| Compound | Functional | Computed maximum gap around the Fermi energy [eV] | Computed energy separation between the highest filled and lowest empty states [eV] | measured |
|---|---|---|---|---|
| alpha-MoTe$_{2}$ | rev-vdW-DF2 | 0.699 | 0.699 | band gap 0.96 eV (2H (alpha), 77 K, scanning tunneling spectroscopy) |